Computed values

## TiP-type zirconium monoarsenide
DFT (PBE) results
cell length a: 3.834 Å
c lattice constant: 12.95 Å
lab value: a = 3.804, c = 12.867 Å (diffraction)

## TiHf2C2N in I4mm, Zr substituting for Hf (next to 2 C and 4 N), 1 in 10
DFT (PBEsol) results
cell length a: 3.172 Å
c lattice constant: 13.50 Å
mean distance between the dopant and its 6 nearest neighbours: 2.267 Å
relative change in mean atomic volume: 0.266 %

## HfTa2C3 in Immm
r2SCAN meta-GGA results
cell length a: 3.196 Å
length of lattice vector b: 4.511 Å
c lattice constant: 9.579 Å
density: 13.86 g/cm^3
nearest-neighbor distance averaged over all atoms: 2.250 Å
smallest interatomic separation: 2.248 Å

## Mg3SeTe2 in P6_3mc
DFT (PBE) results
cell length a: 4.489 Å
c lattice constant: 21.87 Å

## SnGeSi in P-3m1, P on the Si site, 25% P doping
DFT (PBEsol) results
cell length a: 4.191 Å
c lattice constant: 9.972 Å
mean distance between the dopant and its 4 nearest neighbours: 2.421 Å
relative change in mean atomic volume: -0.576 %

## MgZnGe2Sb4 in I-4
DFT (PBEsol) results
cell length a: 6.238 Å
c lattice constant: 12.20 Å

## In2CS in P3m1, Sn on the In site (4-fold site), +1% biaxial strain in the (0001) plane (indexed on the ordered cell), 5.56% Sn doping
DFT (PBEsol) results
cell length a: 3.828 Å
c lattice constant: 6.604 Å
mean dopant–nearest-neighbour distance: 2.153 Å
relative change in mean atomic volume: 0.270 %

## Sc3InN4 in C2/m, C substituting for N (site 1 of 5), 12.5% C
DFT (PBEsol) results
cell length a: 11.19 Å
length of lattice vector b: 6.371 Å
c lattice constant: 5.591 Å
mean distance between the dopant and its 6 nearest neighbours: 2.276 Å
relative change in mean atomic volume: 1.360 %

## Ge2SiC in P3m1, Sb on the Ge site (next to 1 C), site fraction 1/18
DFT (PBE) results
cell length a: 3.621 Å
c lattice constant: 6.113 Å
mean dopant–nearest-neighbour distance: 2.194 Å
relative change in mean atomic volume: 1.861 %

## In3Te4 in R-3m
PBE+D3(BJ) results
cell length a: 4.285 Å
c lattice constant: 39.91 Å
lab value: a = 4.27, c = 40.9 Å (hR7)

## Fe3Co4Ni5 in Pm
DFT (PBEsol) results
cell length a: 4.922 Å
length of lattice vector b: 3.488 Å
c lattice constant: 7.776 Å
conventional unit cell angle β: 108.4 °

## chalcopyrite copper aluminum ditelluride
DFT (PBE) results
cell length a: 6.091 Å
c lattice constant: 12.11 Å
density: 5.113 g/cm^3
nearest-neighbor distance averaged over all atoms: 2.617 Å
smallest interatomic separation: 2.602 Å
lab value: a = 5.93 Å, density = 5.5 g/cm³ (chalcopyrite)

## delafossite copper aluminum oxide in R-3m, Cd on the Cu site, site fraction 1/7
r2SCAN meta-GGA results
cell length a: 2.850 Å
c lattice constant: 17.35 Å
mean distance between the dopant and its 2 nearest neighbours: 2.146 Å
relative change in mean atomic volume: 2.741 %

## Pt2Ga3 in P-3m1, Cd on the Ga site (6-fold site), 11.1% Cd doping
r2SCAN meta-GGA results
cell length a: 4.301 Å
c lattice constant: 5.232 Å
mean distance between the dopant and its 6 nearest neighbours: 2.749 Å
relative change in mean atomic volume: 2.371 %

## BC8 germanium
DFT (PBE) results
cell length a: 7.062 Å
density: 5.479 g/cm^3
nearest-neighbor distance averaged over all atoms: 2.477 Å
smallest separation between two non-hydrogen atoms: 2.477 Å
lab value: a = 6.932 Å, density = 5846 kg/m³ (δ, cubic, metastable, decompressed from high pressure)

## AuCuSn8 in C222, Fe on the Cu site, site fraction 1/4
DFT (PBE) results
cell length a: 6.500 Å
length of lattice vector b: 12.04 Å
c lattice constant: 6.463 Å
mean distance between the dopant and its 8 nearest neighbours: 2.705 Å
relative change in mean atomic volume: -1.039 %

## BeZnSi2C2S2, two-dimensional structure
DFT (PBE) results
remark: doubtful: the result may have an error that comes from the set-up or the analysis
cell length a: 3.347 Å

## Cu2ScAlO4 in P2/m
DFT (PBEsol) results
cell length a: 5.287 Å
length of lattice vector b: 3.027 Å
c lattice constant: 5.903 Å

## GaAlN2 in P3m1, Ge substituting for N (site 6 of 6), 1 in 24
r2SCAN meta-GGA results
cell length a: 3.161 Å
c lattice constant: 15.65 Å
mean distance between the dopant and its 4 nearest neighbours: 2.223 Å
relative change in mean atomic volume: 3.527 %

## Mg2ZnO3 in P-3m1
DFT (PBEsol) results
cell length a: 2.996 Å
c lattice constant: 7.306 Å
density: 4.736 g/cm^3
nearest-neighbor distance averaged over all atoms: 2.106 Å
smallest interatomic separation: 2.097 Å

## GeSiO4 in I41md, In substituting for Ge, 1 in 6
DFT (PBEsol) results
cell length a: 6.160 Å
c lattice constant: 5.642 Å
mean distance between the dopant and its 6 nearest neighbours: 2.044 Å
relative change in mean atomic volume: 3.385 %

## Li2NbBiO6 in R3, Hf on the Nb site, site fraction 1/4
DFT (PBEsol) results
cell length a: 5.359 Å
c lattice constant: 14.29 Å
mean distance between the dopant and its 6 nearest neighbours: 2.085 Å
relative change in mean atomic volume: 0.538 %

## titanium monohydride (TiH) in Fm-3m, W on the Ti site, site fraction 1/16
r2SCAN meta-GGA results
cell length a: 4.177 Å
mean distance between the dopant and its 6 nearest neighbours: 2.004 Å
relative change in mean atomic volume: -0.190 %

## hexagonal tungsten disilicide in P6_222
DFT (PBE) results
cell length a: 4.614 Å
c lattice constant: 6.645 Å
lab value: a = 4.614, c = 6.414 Å (CrSi2 type, hexagonal, 300 K)